Calculated properties

formula, space group, functional, V/N [Å^3/atom], measured
otavite (CdCO3), R-3c, r2SCAN, 11.6, volume = 11.39 Å³/atom (diffraction)